Computed values

Crystal, Symmetry, System, Method, Remark, Result, experimental value
WMoSeTe3, P3m1, "neutral Te vacancy (VTe) (site 2 of 3), 24 atoms per supercell, pure elements as reference", PBE, doubtful: it includes the strain energy of another functional's geometry, defect formation energy 2.17 eV, -
TaNb2N3 (tantalum niobium nitride), P-62m, "neutral Nb on the Ta site (NbTa), supercell size: 36 atoms", PBEsol, -, mean outward shift of the defect site's first shell of neighbours 0.009 Å; largest shift of a host atom 0.009 Å, -
CdCl2, P-4m2, "sheet, 4 layers", PBEsol+D3(BJ), -, ionization energy 7.49 eV, -
Sr3CuFe2O6 (strontium copper iron oxide), P4/mmm, "neutral Sr vacancy (VSr) (site 2 of 2), 48 atoms per supercell, pure elements as reference", PBEsol, -, defect formation energy 5.68 eV, -
Ti2AgIn, P4mm, "neutral Ag vacancy, 32-atom cell", LDA, -, density of states within about 0.4 eV of the Fermi level 0.982 states/eV per atom, -
Ga4AlAs5 (gallium aluminum arsenide), I-4, "(100) surface, 4.5-Å-thick slab", PBE, -, work function 4.83 eV, -
rutile-type calcium bromide, -, "(001) surface, 8.8-Å-thick slab", PBEsol, -, electron affinity 1.74 eV, -
ZnCdBi4O12, Pm, -, SCAN, doubtful: it includes the strain energy of another functional's geometry, energy of formation -0.85 eV/atom, -
Si2GeSn, P3m1, "neutral H in an interstitial position (H_i), supercell size: 32 atoms", PBE, -, density of states within about 0.4 eV of the Fermi level 0.135 states/eV per atom, -
ZrSn2Se6 (zirconium tin selenide), C2/m, "2D sheet, 2-layer stack", HSE03, -, computed smallest direct gap 1.227 eV, -
Ag-Pt compound Ag3Pt, Pm-3m, -, PBE, doubtful: it includes the strain energy of another functional's geometry, energy of mixing from Pt and Ag in the Fm-3m structure 10.28 meV/atom, -
Li2CS3, C2/c, -, PBEsol, -, energy of formation -0.51 eV/atom, -
Al, Fm-3m, "Cd substituting for Al, 1 in 27", PET-OMAD-S (machine-learned potential), -, substitution energy 0.51 eV, -
NiAs-type CrTe, P63/mmc, "(11-20) surface, 4.0 Å film", PBE, doubtful, density of states within about 0.4 eV of the Fermi level 0.696 states/eV per atom; spin polarisation near the Fermi level 84.63 %, -
willemite-II silicon nitride, -, "neutral Si on the N site (SiN), supercell size: 28 atoms", PBE, -, net spin moment of the cell 1 μB; largest spin moment on one atom 0.231 μB, -
Y2C2IBr, -, sheet, rSCAN, doubtful, density of states within about 0.4 eV of the Fermi level 0.230 states/eV per atom, -
TiNbC, P3m1, -, r2SCAN, -, density of states within about 0.2 eV of the Fermi level 0.945 states/eV per atom; mean Fermi velocity 2.700 10⁵ m/s, -
Zn2SeTe, Pmn21, "(100) surface, 8.3-Å-thick slab", MACE-MPA-0 (machine-learned potential), -, surface energy 0.18 J/m2, -
Cd2MgZnTe4 (cadmium magnesium zinc telluride), I-4, -, PBE, -, mean electron mass 0.09 m_e, -
SiSn, P3m1, "Sb on the Sn site (SbSn) (site 1 of 3), 1 in every 12 substituted", SevenNet-0 (machine-learned potential), -, substitution energy 0.04 eV, -
Nb-Al compound Nb3Al8, C2/m, -, LDA, doubtful: it includes the strain energy of another functional's geometry, energy of formation -0.33 eV/atom, -
TaNbCTe, Imm2, -, PET-MAD-S 1.6 (machine-learned potential), -, energy of formation -0.08 eV/atom, -
AlB2-type titanium diboride, P6/mmm, "neutral N in an interstitial position (N_i), supercell size: 24 atoms, chemical potential limit: Ti-rich", PET-OMAD-S (machine-learned potential), -, defect formation energy 3.81 eV, -
W2Mo5, R-3m, -, PET-MAD-S 1.6 (machine-learned potential), -, volume 15.9 Å³/atom, -
CsCl-type ruthenium aluminide, -, -, PBE, -, density of states within about 0.2 eV of the Fermi level 0.801 states/eV per atom; mean Fermi velocity 5.530 10⁵ m/s, -
Pb4SnSe5, I4/mmm, "(100) surface, 4.3 Å film", LDA, -, ionization energy 4.88 eV, -
tetragonal tungsten disilicide, -, "Nb on the W site (NbW), -2.4% (001) epitaxial strain, dopant fraction 1/9", PET-OMAD-S (machine-learned potential), -, substitution energy -0.32 eV, -
ScAlN2 (scandium aluminum nitride), P4/mmm, "(110) surface, 4.3-Å-thick slab", PBE, -, computed smallest direct gap 1.033 eV, -
Li2TaNbO6, R3, "neutral Nb vacancy, 40-atom cell", r2SCAN, -, computed widest gap near the Fermi level 1.867 eV; computed gap between filled and empty levels 0.000 eV, -
HfSSe, R3m, "2D sheet, 3-layer stack", SevenNet-l3i5+D3(BJ) (machine-learned potential), -, cleavage energy 0.43 J/m2, -
WSSe, P-3m1, -, PBE+D3(BJ), -, mean electron mass 0.50 m_e, -
m-hafnium oxide, -, -, PBE, -, volume 11.7 Å³/atom, volume = 11.53 Å³/atom (diffraction)